Calculated properties

MnSe [P63/mmc], +1.2% biaxial strain in the (11-20) plane by PBE (remark: not the ground state) => calculated energy band gap 0.00 eV [measured: unstrained MnSe (NaCl type, Fm-3m): band gap = 2.5 eV]
trigonal GeSb2Te7Y2 [P3m1], +3% biaxial strain in the (0001) plane by HSE06@PBE => calculated smallest direct gap 0.683 eV
tetragonal FeNi6Pt [P4/mmm], +2% uniaxial strain along [110] by MACE-MPA-0 (machine-learned potential) => atomic volume 11.8 Å3/atom
cubic PdPtSi [F-43m] by PBE => density 11.62 g/cm^3, mean NN distance 2.482 Å, a-axis lattice constant 5.732 Å, mean Pd-site bond distance (CN = 4) 2.482 Å
SbNbP2Cl2 [P-6m2], at 0.5 GPa by LDA => near-Fermi-level density of states (DOS, window half-width ≈ 0.2 eV) 0.510 states/eV per atom
monoclinic NiSi4Ti3 [Pm], +1.5% uniaxial strain along [010], other dimensions held by LDA => mean NN distance 2.422 Å, shortest Ni–X distance (X in the first shell) 2.270 Å, distance from nickel to the furthest atom in its first coordination sphere 2.859 Å
monoclinic BaSb2 [P21/m], +2.4% uniaxial strain along [001] by PBEsol => atomic volume 34.4 Å3/atom
rhombohedral Hf3Sb2W3 [R32] by PBEsol => formation energy per atom -0.02 eV atom⁻¹
ReSSe, sheet by PBE => near-Fermi-level density of states (DOS, window half-width ≈ 0.2 eV) 0.651 states/eV per atom
tetragonal O6Sr2TiZr [P4/mmm] by PBEsol => compression modulus 174 GPa
hexagonal ordered In0.5Ga0.5Te [P-6m2] by LDA => formation energy per atom -0.31 eV atom⁻¹
monoclinic SSeSn [Cm], +2.4% biaxial strain in the (100) plane by vdW-DF-C09 => calculated smallest direct gap 0.630 eV
ordered W0.5Mo0.5Te2, two-dimensional crystal, -2.4% biaxial strain in its plane by PBE => ionization potential 4.71 eV
α2-GaTi3, -0.75% biaxial strain in the (0001) plane by r²SCAN (remark: without LO-TO splitting) => highest phonon wavenumber at q = 0 (without LO–TO splitting) 306 1/cm
orthorhombic NbO6Pb2Sc [Amm2], -1.5% biaxial strain in the (001) plane, other dimensions held by BLYP => direction-averaged hole mass mh (harmonic mean) 0.594 mₑ
rock-salt AgF, +2.25% biaxial strain in the (001) plane by PET-MAD-S 1.6 (machine-learned potential) => atomic volume 15.2 Å3/atom [measured: unstrained AgF (Fm-3m): volume = 14.89 Å³/atom (diffraction)]
hexagonal H6LaO6Y [P-6], +2.4% biaxial strain in the (0001) plane by PBE => calculated smallest direct gap 3.771 eV
monoclinic N3Nb2Ti [C2/m] by SevenNet-l3i5 (machine-learned potential) => G_Hill 91.31 GPa, polycrystalline Young's modulus (Hill) 245.9 GPa
α-quartz O2Si by r²SCAN => calculated smallest direct gap 6.885 eV [measured: O2Si (P42/mnm): optical gap = 8.75 eV (single crystal, 290 K, optical absorption threshold)]
trigonal C5PbSi5Sn [P3] by HSE06@PBE => calculated smallest direct gap 2.210 eV
Sb2Te3, two-dimensional crystal, -0.5% biaxial strain in its plane by PBE => lowest optical phonon frequency at Γ (imaginary shown as negative) 44.72 1/cm
monoclinic GeMg2N4Si [Pc], -0.75% biaxial strain in the (010) plane by PBEsol => distance from magnesium to the furthest atom in its first coordination sphere 2.103 Å, relative change in the (010) interplanar spacing 0.562 %
monoclinic AlAsGa5P5 [Cm], at 1.5 GPa by LDA => a-axis lattice constant 12.88 Å, unit-cell edge length b 3.808 Å, lattice parameter c 10.84 Å, density 4.207 g/cm^3, mean NN distance 2.285 Å, shortest As–X distance (X in the first shell) 2.311 Å
CsPbIBr2 [P4/mmm] by SevenNet-l3i5 (machine-learned potential) => atomic volume 46.1 Å3/atom